How well do first-principles methods describe C2H2CdClN3 (C2/c)?

Volume: calculated: r²SCAN+rVV10 12.87 Å³/atom | lab: 13.05 Å³/atom (291 K, diffraction)